Crystal, Symmetry, Theory, Result, experimental value
ThRu2B2, Fddd, r²SCAN, energy of formation -0.64 eV/atom, -
MgGa2Te2Se2, P1, r²SCAN+rVV10, calculated band gap 2.09 eV, -
UHfC2, I4_1/amd, r²SCAN, density 13.03 g/cm³; cohesive energy 7.39 eV/atom; states at Fermi level 0.539 per eV per atom, -
thallium monotelluride, R-3m, r²SCAN+rVV10, volume 37.2 Å³/atom, TlTe (I4/mcm): volume = 32.37 Å³/atom (diffraction)
LaLuAl2O6, Pmn2_1, r²SCAN, bulk modulus 205 GPa, -
ZrWRe2, Fm-3m, r²SCAN, width of the hyperbolic range of photon energy 0.00 eV; chroma C* 4; lightness L* 82; redness a* 3; yellowness b* 3; least plasma energy over polarisations 3.61 eV, -
Li2PdIn, F-43m, PBEsol with the coupling to phonons, Sommerfeld coefficient γ 4.75 mJ/(mol K²), -
Sc2Zr4Ru3Pd3, P-3m1, r²SCAN, volume 17.6 Å³/atom, -